First-principles data

Q: What does PET-OMAD-S (machine-learned potential) give for trigonal InAl2P3 (P3m1) (-1.2% biaxial strain in the (0001) plane)?
A: The mean atomic volume is 21.6 Å3/atom.

Q: What does PBE give for SrScCuS3 (Cmcm)?
A: The theoretical energy band gap is 0.88 eV.
In experiments on it, the band gap is 2.24 eV (powder, diffuse reflectance).